PET-OMat-S (machine-learned potential) gives Sr2FeSeO6 (Fm-3m) an isotropic shear modulus μ (Hill approximation) of 66.36 GPa, a Young's modulus E in the Hill approximation of 169.3 GPa, a C11 of 198.3 GPa, a C12 of 89.22 GPa and a C44 of 75.68 GPa.
PET-OMAD-S (machine-learned potential) gives HfTa2MoC4 (Pmm2) an isotropic shear modulus μ (Hill approximation) of 148.4 GPa, a Young's modulus E in the Hill approximation of 379.9 GPa, a Poisson's ratio ν_H in the Hill approximation of 0.280, a longitudinal wave velocity of the polycrystalline aggregate of 6.144 km s⁻¹, a shear sound speed (polycrystalline) of 3.396 km s⁻¹ and a θ_D from elastic constants of 505.9 K.
DFT (r2SCAN) predicts that Al4P2AsSb (P-42m) has an isotropic shear modulus μ (Hill approximation) of 44.14 GPa, a Young's modulus E in the Hill approximation of 111.0 GPa, a C11 of 117.0 GPa, a C12 of 56.05 GPa and a C13 of 55.62 GPa.
MACE-MPA-0+D3(BJ) (machine-learned potential) predicts that InAlO3 (R-3c) has an isotropic shear modulus μ (Hill approximation) of 56.23 GPa, a Young's modulus E in the Hill approximation of 153.4 GPa, a C11 of 304.0 GPa, a C12 of 246.0 GPa, a C13 of 89.63 GPa and a C33 of 282.6 GPa.
AM05 gives rock-salt NaBr an isotropic shear modulus μ (Hill approximation) of 11.35 GPa, a Young's modulus E in the Hill approximation of 28.40 GPa, an energy relative to the CsCl-type phase of -141.0 meV/atom, a Poisson's ratio ν_H in the Hill approximation of 0.251, a longitudinal wave velocity of the polycrystalline aggregate of 3.284 km s⁻¹ and a shear sound speed (polycrystalline) of 1.894 km s⁻¹. As measured, NaBr (Fm-3m) has a shear modulus of 11.6 GPa, a Young's modulus of 28 GPa (cubic, polycrystal, 293 K), a Poisson's ratio of 0.26 (cubic, 293 K, polycrystal average from single-crystal data), a longitudinal speed of sound of 3.284 km/s (298 K) and a transverse speed of sound of 1.912 km/s (NaCl structure, polycrystal, derived from elastic constants and density, VRH average).
SevenNet-0 (machine-learned potential) predicts that Te (C2/m) (remark: doubtful) has an isotropic shear modulus μ (Hill approximation) of 6.41 GPa, a Young's modulus E in the Hill approximation of 18.42 GPa, a Poisson's ratio ν_H in the Hill approximation of 0.437, a longitudinal wave velocity of the polycrystalline aggregate of 2.983 km s⁻¹, a shear sound speed (polycrystalline) of 0.995 km s⁻¹ and a θ_D from elastic constants of 105.3 K. In the lab, Te (P3121) shows a Young's modulus of 41 GPa. In the lab, Te (P3221) shows a transverse speed of sound of 1.41 km/s (polycrystal, 98% dense, ultrasonic pulse-echo). In the lab, Te (hexagonal, P3121) shows a Poisson's ratio of 0.33 and a longitudinal speed of sound of 2610 m/s (293 K). In the lab, Te (trigonal, P3121) shows a shear modulus of 15.5 GPa (polycrystal, 293 K) and a Debye temperature of 153 K.
EAM (force field) predicts that L12 MgAg3 (Pm-3m) has an isotropic shear modulus μ (Hill approximation) of 21.10 GPa, a Young's modulus E in the Hill approximation of 58.44 GPa, a C11 of 96.69 GPa, a C12 of 78.32 GPa, a C44 of 36.45 GPa and a Poisson's ratio ν_H in the Hill approximation of 0.385.
PET-MAD-S 1.6 (machine-learned potential) predicts that α-GeTe (R3m) has an isotropic shear modulus μ (Hill approximation) of 24.31 GPa, a Young's modulus E in the Hill approximation of 57.82 GPa, a C11 of 83.32 GPa, a C12 of 14.94 GPa, a C13 of 19.30 GPa and a C33 of 31.73 GPa. Experiment gives it a shear modulus of 23.4 GPa (ultrasonic pulse-echo time of flight) and a Young's modulus of 58.5 GPa (rhombohedral, ceramic, 300 K, derived from ultrasonic sound velocities).
DFT-PBEsol gives cubic K3Bi (Fm-3m) an isotropic shear modulus μ (Hill approximation) of 6.78 GPa, a Young's modulus E in the Hill approximation of 17.31 GPa, a C11 of 15.82 GPa, a C12 of 11.46 GPa and a C44 of 13.79 GPa.
MACE-MPA-0 (machine-learned potential) predicts that ScTaO4 (Cmmm) has an isotropic shear modulus μ (Hill approximation) of 89.83 GPa and a Young's modulus E in the Hill approximation of 232.3 GPa.
DFT-PBE predicts that CsCl-type RuSi (Pm-3m) has an isotropic shear modulus μ (Hill approximation) of 103.5 GPa, a Young's modulus E in the Hill approximation of 273.3 GPa, a C11 of 495.6 GPa, a C12 of 132.2 GPa, a C44 of 69.69 GPa and a Poisson's ratio ν_H in the Hill approximation of 0.320.
PET-OMAD-S+D3(BJ) (machine-learned potential) predicts that 2H-SnS2 has an isotropic shear modulus μ (Hill approximation) of 25.97 GPa, a Young's modulus E in the Hill approximation of 65.15 GPa, a C11 of 130.5 GPa, a C12 of 40.17 GPa, a C13 of 22.74 GPa and a C33 of 39.42 GPa. As measured, it has a C33 of 39 GPa (2H (also labelled 1T), trigonal berndtite, single crystal, 295 K, rho*v_L^2 from time-domain Brillouin scattering velocity).
MACE-MPA-0 (machine-learned potential) predicts that HgZn3S3Te (Cm) has an isotropic shear modulus μ (Hill approximation) of 19.08 GPa and a Young's modulus E in the Hill approximation of 50.63 GPa.
SevenNet-0 (machine-learned potential) predicts that CuFe (P-6m2) has an isotropic shear modulus μ (Hill approximation) of 44.73 GPa, a Young's modulus E in the Hill approximation of 119.9 GPa, a C11 of 230.8 GPa, a C12 of 164.3 GPa, a C13 of 40.63 GPa and a C33 of 204.8 GPa.
SevenNet-0 (machine-learned potential) predicts that Sr3MgO4 (P4/mmm) has an isotropic shear modulus μ (Hill approximation) of 53.27 GPa, a Young's modulus E in the Hill approximation of 132.2 GPa, a C11 of 152.4 GPa, a C12 of 50.65 GPa, a C13 of 49.56 GPa and a C33 of 159.9 GPa.
MEAM (force field) predicts that MnNi2Co (P3m1) has an isotropic shear modulus μ (Hill approximation) of 74.91 GPa, a Young's modulus E in the Hill approximation of 197.6 GPa, a C11 of 295.4 GPa, a C12 of 137.2 GPa, a C13 of 117.5 GPa and a C33 of 303.6 GPa.
MACE-MPA-0 (machine-learned potential) predicts that FeCoNi2 (Pmm2) has an isotropic shear modulus μ (Hill approximation) of 92.92 GPa, a Young's modulus E in the Hill approximation of 239.9 GPa, a Poisson's ratio ν_H in the Hill approximation of 0.291, a longitudinal wave velocity of the polycrystalline aggregate of 6.058 km s⁻¹, a shear sound speed (polycrystalline) of 3.289 km s⁻¹ and a θ_D from elastic constants of 488.0 K.
PET-OMat-S (machine-learned potential) gives IrCo2Ag (P4/mmm) an isotropic shear modulus μ (Hill approximation) of 68.73 GPa, a Young's modulus E in the Hill approximation of 182.4 GPa, a C11 of 246.2 GPa, a C12 of 132.5 GPa, a C13 of 153.0 GPa and a C33 of 210.0 GPa.
PET-MAD-S 1.6 (machine-learned potential) gives La2Cl3Br3 (P-6) an isotropic shear modulus μ (Hill approximation) of 17.47 GPa, a Young's modulus E in the Hill approximation of 44.61 GPa, a C11 of 46.12 GPa, a C12 of 18.56 GPa, a C13 of 28.61 GPa and a C33 of 67.76 GPa.
GFN1-xTB (tight binding) gives Ge3Sn (Cm) an isotropic shear modulus μ (Hill approximation) of 28.93 GPa, a Young's modulus E in the Hill approximation of 75.99 GPa, a Poisson's ratio ν_H in the Hill approximation of 0.313, an estimated Vickers hardness (empirical correlation) of 4.369 GPa, a longitudinal wave velocity of the polycrystalline aggregate of 4.463 km s⁻¹ and a shear sound speed (polycrystalline) of 2.327 km s⁻¹.
PET-OMAD-S (machine-learned potential) gives HfLiGa (P-6m2) an isotropic shear modulus μ (Hill approximation) of 50.10 GPa, a Young's modulus E in the Hill approximation of 125.0 GPa, a C11 of 155.5 GPa, a C12 of 23.01 GPa, a C13 of 64.32 GPa and a C33 of 131.2 GPa.
MACE-MPA-0 (machine-learned potential) gives Pb2ZrTiO6 (Amm2) (remark: doubtful: it relaxed to a cell whose proportions differ from the given one's by over 8%) an isotropic shear modulus μ (Hill approximation) of 25.20 GPa, a Young's modulus E in the Hill approximation of 66.94 GPa, a Poisson's ratio ν_H in the Hill approximation of 0.328, a longitudinal wave velocity of the polycrystalline aggregate of 3.688 km s⁻¹, a shear sound speed (polycrystalline) of 1.865 km s⁻¹ and a θ_D from elastic constants of 253.0 K. In the lab, PbZr0.5Ti0.5O3 (alloy) shows a shear modulus of 30 GPa (ceramic, sample possibly porous).
EAM (force field) predicts that TiTa2Co9 (P4/mmm) has an isotropic shear modulus μ (Hill approximation) of 72.33 GPa, a Young's modulus E in the Hill approximation of 193.2 GPa, a C11 of 253.0 GPa, a C12 of 174.2 GPa, a C13 of 166.5 GPa and a C33 of 247.3 GPa.
PET-OMat-S (machine-learned potential) gives FeCoGeSi (P2_1) an isotropic shear modulus μ (Hill approximation) of 93.86 GPa, a Young's modulus E in the Hill approximation of 239.2 GPa, a Poisson's ratio ν_H in the Hill approximation of 0.274, a longitudinal wave velocity of the polycrystalline aggregate of 6.292 km s⁻¹, a shear sound speed (polycrystalline) of 3.509 km s⁻¹ and a θ_D from elastic constants of 511.8 K.
DFT (r2SCAN) predicts that Ga2InN3 (P-3m1) has an isotropic shear modulus μ (Hill approximation) of 126.2 GPa, a Young's modulus E in the Hill approximation of 317.6 GPa, a C11 of 413.0 GPa, a C12 of 145.1 GPa and a C13 of 93.72 GPa.
SevenNet-0 (machine-learned potential) gives Li4NiF7 (F-43m) an isotropic shear modulus μ (Hill approximation) of 11.16 GPa, a Young's modulus E in the Hill approximation of 30.92 GPa, a C11 of 52.72 GPa, a C12 of 41.23 GPa, a C44 of 17.37 GPa and a Poisson's ratio ν_H in the Hill approximation of 0.386.
PET-OMat-S (machine-learned potential) gives NaCrTeS4 (P2/m) an isotropic shear modulus μ (Hill approximation) of 18.60 GPa, a Young's modulus E in the Hill approximation of 47.04 GPa, a Poisson's ratio ν_H in the Hill approximation of 0.265, a longitudinal wave velocity of the polycrystalline aggregate of 4.207 km s⁻¹, a shear sound speed (polycrystalline) of 2.381 km s⁻¹ and a θ_D from elastic constants of 273.6 K.
PET-OMat-S (machine-learned potential) predicts that BaPd2Sb2 (P4/mmm) has an isotropic shear modulus μ (Hill approximation) of 24.90 GPa, a Young's modulus E in the Hill approximation of 65.09 GPa, a C11 of 107.4 GPa, a C12 of 36.95 GPa, a C13 of 37.88 GPa and a C33 of 74.03 GPa.
SevenNet-0 (machine-learned potential) predicts that Nb2V2WMo (C2/m) has an isotropic shear modulus μ (Hill approximation) of 32.23 GPa and a Young's modulus E in the Hill approximation of 91.66 GPa.
DFT-PBEsol predicts that SiGe (P-3m1) has an isotropic shear modulus μ (Hill approximation) of 54.55 GPa, a Young's modulus E in the Hill approximation of 133.7 GPa, a C11 of 162.6 GPa, a C12 of 47.28 GPa, a C13 of 30.40 GPa and a C33 of 188.7 GPa.
MACE-MPA-0 (machine-learned potential) predicts that GaAs (P6_3/mmc) has an isotropic shear modulus μ (Hill approximation) of 24.06 GPa, a Young's modulus E in the Hill approximation of 64.84 GPa and a total energy per atom referenced to the wurtzite (B4) structure of 322.8 meV/atom. When GaAs (F-43m) is measured, the shear modulus is 46.6 GPa and the Young's modulus is 116 GPa.
GFN1-xTB (tight binding) predicts that InP (P-6m2) has an isotropic shear modulus μ (Hill approximation) of 35.96 GPa, a Young's modulus E in the Hill approximation of 94.87 GPa, a ΔE relative to the ZB phase of 170.8 meV/atom, a Poisson's ratio ν_H in the Hill approximation of 0.319, a longitudinal wave velocity of the polycrystalline aggregate of 4.817 km s⁻¹ and a shear sound speed (polycrystalline) of 2.482 km s⁻¹. Measurements on InP (F-43m) find a shear modulus of 34 GPa, a Young's modulus of 95 GPa (polycrystal), a Poisson's ratio of 0.36 and a transverse speed of sound of 3.1 km/s. Measurements on InP (zincblende, F-43m) find a longitudinal speed of sound of 5.13 km/s (300 K).